Na3As-type Na3Sb was studied in PET-OMAD-S (machine-learned potential), where its bulk elastic modulus equals 19 GPa.
Ta3Pd in Pm-3n, #223 was studied in DFT-PBEsol, where its isotropic Poisson ratio (VRH) equals 0.319, its polycrystalline longitudinal elastic wave velocity vl equals 4.678 km/s, its speed of sound (shear waves, polycrystal) equals 2.412 km/s and its θD from elastic constants equals 313.1 K.
Ni2CuPb in I4/mmm, #139 was studied in PET-OMat-S (machine-learned potential), where its mean atomic volume equals 14 Å3/atom.
Within r2SCAN+rVV10, SnGe4 in Imma (+2.4% biaxial strain in the (100) plane) is found to have a density of states within about 0.2 eV of the Fermi energy of 0.057 states/eV per atom, a total energy per atom referenced to zero strain of 11.87 meV atom⁻¹ and an average in-plane stress (tensile positive) of 3.080 GPa.
PtPdS4 in P21/c, #14 was studied in r2SCAN+rVV10, where its ρ equals 6.077 g/cc, its average distance from each atom to its closest neighbor equals 2.176 Å, its lattice constant a equals 5.454 Å, its unit-cell edge length b equals 5.539 Å, its lattice parameter c equals 7.776 Å and its angle between the a and c axes of the conventional cell equals 91.46 deg.
Within DFT-HSE06, SrAuP in P-6m2, #187 is found to have a ΔEf of -1.0 eV atom⁻¹.
TaCo in Pm-3m, #221 was studied in DFT-r2SCAN (remark: not the ground state; without LO-TO splitting), where its top zone-centre optical mode equals 199 1/cm.
PdAg in Pmmn was studied in PET-OMAD-S (machine-learned potential), where its mean atomic volume equals 15 Å3/atom.
CdYAl4 in Immm was studied in DFT-PBEsol, where its ΔEf equals -0.2 eV atom⁻¹.
Within rev-vdW-DF2, dry ice (CO2) (remark: doubtful: the result may have an error that comes from the set-up or the analysis) is found to have a lowest zone-center optical phonon frequency (negative if imaginary) of -195.5 1/cm.
Ca3ZnAg2 in P4/mmm was studied in PET-MAD-S 1.6 (machine-learned potential), where its Hill-averaged shear modulus GH equals 20.16 GPa, its polycrystalline Young's modulus (Hill) equals 51.99 GPa, its elastic constant C11 equals 61.00 GPa, its elastic constant C12 equals 30.47 GPa, its elastic constant C13 equals 31.52 GPa and its elastic constant C33 equals 60.90 GPa.
Within DFT (LDA), Ir2CuAl in P4mm, #99 is found to have a density of states within about 0.2 eV of the Fermi energy of 0.774 states/eV per atom and an avg. Fermi velocity vF of 3.452 10⁵ m/s.
Within rSCAN, FePd3 in R-3m, #166 is found to have a density of states within about 0.4 eV of the Fermi energy of 0.768 states/eV per atom, a spin polarization P close to the Fermi level of -48.75 % and a largest on-site spin moment of 3.503 Bohr magnetons. Measurements on FePd3 (Cu3Au type, Pm-3m) find an ordered moment of 2.73 μB (for Fe, 300 K, neutron diffraction and magnetization).
CuPt-ordered InAlP2 in R3m, #160 (at 3 GPa) was studied in DFT-HSE06, where its calculated bandgap energy equals 2.0 eV. In experiments on In0.5Al0.5P (zincblende random alloy, F-43m), the smallest direct gap is 2.6 eV (film, low-temperature optical absorption).
Within PET-MAD-S 1.6 (machine-learned potential), In2GaAlP4 in Pmm2 is found to have a directionally averaged lattice thermal conductivity κL at 300 K of 28.40 W/(m K) and an isotropic average of the lattice thermal conductivity tensor at 300 K in the absence of isotopic disorder of 28.78 W/(m K).
Within TASK, zinc-blende CdS in F-43m, #216 (strained +3% in shear between [110] and [001]) is found to have a calculated smallest direct gap of 2.487 eV. Measurements on unstrained CdS (zincblende, F-43m) find a band gap of 2.31 eV.
Within DFT-HSE06, LaCo2Ga2B in P4/mmm is found to have an elastic constant C13 of 54.61 GPa, an elastic constant C33 of 205.1 GPa, an elastic constant C44 of 84.18 GPa, a largest on-site spin moment of 1.397 Bohr magnetons, an isotropic Poisson ratio (VRH) of 0.212 and a polycrystalline longitudinal elastic wave velocity vl of 5.538 km/s.
Within DFT-r2SCAN, AgZnAsO4 in I-4, #82 (under biaxial strain of -0.75% in the (001) plane) is found to have a static εr of 8.
Within DFT-PBEsol, PtGe2 in Pnnm (+2.4% uniaxial strain along [001]) is found to have a density of states within about 0.2 eV of the Fermi energy of 0.389 states/eV per atom, a total energy per atom referenced to zero strain of 3.095 meV atom⁻¹ and an axial stress under uniaxial loading (tensile positive) of 1.916 GPa.
Pb5S2SeTe2 in C2/m was studied in WC (remark: doubtful: it includes the strain energy of another functional's geometry), where its ΔEf equals -0.5 eV atom⁻¹.
TiZr3O8 in I-42m, #121 was studied in DFT-r2SCAN, where its ρ equals 5.615 g/cc, its average distance from each atom to its closest neighbor equals 1.981 Å, its lattice constant a equals 5.041 Å, its lattice parameter c equals 10.46 Å and its avg. NN distance at the Ti site (4 neighbors) equals 1.851 Å.
Within HSE06+BSE, SiF4 in I-43m, #217 is found to have an Eb^exc of the direct-exciton ground state of 3.688 eV, a lowest bright exciton energy of 8.122 eV and a n(589 nm) with excitonic effects of 1.322.
Within r2SCAN+D3(BJ), Sb4Se4TeS in P2/m is found to have a lowest zone-center optical phonon frequency (negative if imaginary) of -26.40 1/cm.
BAl2N3 in Cc, #9 (under biaxial strain of -2% in the (100) plane) was studied in DFT-PBEsol, where its total energy per atom referenced to zero strain equals 13.34 meV atom⁻¹ and its average in-plane stress (tensile positive) equals -12.62 GPa.